DFT results

Ca2BeSi2 [Cmcm, #63] by r²SCAN => compression modulus 60 GPa
VNiB2 [Pnma] by r²SCAN => compression modulus 259 GPa
KNi2AlO6 [R-3, #148] by r2SCAN+rVV10 => compression modulus 80 GPa
NiGa3 [P-3m1] by r²SCAN => compression modulus 93 GPa
Ta2WOs [Fm-3m, #225] by r²SCAN => compression modulus 287 GPa
SmS2 [P2_1/c, #14] by r2SCAN+rVV10 => compression modulus 87 GPa
LaCo2Ge2 [I4/mmm, #139] by r²SCAN => compression modulus 104 GPa
ZrTi3Be3Si3 [Amm2] by r²SCAN => compression modulus 141 GPa
Ho3Al10 [Immm, #71] by GGA-PBE => compression modulus 77 GPa
BaB2O4 [P2_1/c, #14] by r2SCAN+rVV10 => compression modulus 113 GPa [lab value: BaB2O4 (β, R3): bulk modulus 60.6 GPa]
RbNbO3 [P4bm, #100] by r2SCAN+rVV10 => compression modulus 103 GPa
LaPtAl3 [I4mm, #107] by r²SCAN => compression modulus 98 GPa
GdB4 [P4/mbm, #127] by GGA-PBE => compression modulus 174 GPa [lab value: bulk modulus 177.2 GPa (powder, 295 K, diamond-cell XRD to 10 GPa)]
VGa [P4/mmm], no spin by r²SCAN => compression modulus 164 GPa
KAlSiO4 [R-3m, #166] by r2SCAN+rVV10 => compression modulus 74 GPa [lab value: KAlSiO4 (P63): bulk modulus 58.6 GPa (powder, synchrotron X-ray diffraction to 6.1 GPa at room temperature)]
TlBiPo2 [Fd-3m, #227] by r2SCAN+rVV10 => compression modulus 35 GPa
Ru2ZrSn [Fm-3m, #225] by r²SCAN => compression modulus 209 GPa
Ba2AuBi [I4/mmm, #139] by r2SCAN+rVV10 => compression modulus 33 GPa
GdTa2Ge2 [I4/mmm, #139] by r²SCAN => compression modulus 138 GPa
EuRhSi3 [I4mm, #107] by r²SCAN => compression modulus 114 GPa
AcAuSn [P6_3mc, #186] by r2SCAN+rVV10 => compression modulus 73 GPa
ZrTi2 [P6/mmm, #191] by r²SCAN => compression modulus 103 GPa
LaPtZn [Pnma, #62] by r²SCAN => compression modulus 93 GPa
KGd2Cl4F3 [Cmmm, #65] by r²SCAN => compression modulus 48 GPa
calcite-type GaBO3 [R-3c] by r²SCAN => compression modulus 215 GPa
YRu2P2 [I4/mmm, #139] by r²SCAN => compression modulus 171 GPa
BaPtPbF [P4/nmm, #129] by r²SCAN => compression modulus 44 GPa
ilmenite CdTiO3 by r²SCAN => compression modulus 171 GPa [lab value: CdTiO3 (perovskite, Pnma): bulk modulus 212 GPa (adiabatic aggregate value)]
NaBH4 [R-3m, #166] by GGA-PBE => compression modulus 19 GPa [lab value: NaBH4 (Fm-3m): bulk modulus 15 GPa]
GdTi2Ni3Sn3 [P3m1, #156] by r²SCAN => compression modulus 110 GPa
Ni2CuZn [I-4m2, #119] by r²SCAN => compression modulus 181 GPa
Li3Nd2ErSe2S4 [P-3m1, #164] by r²SCAN => compression modulus 46 GPa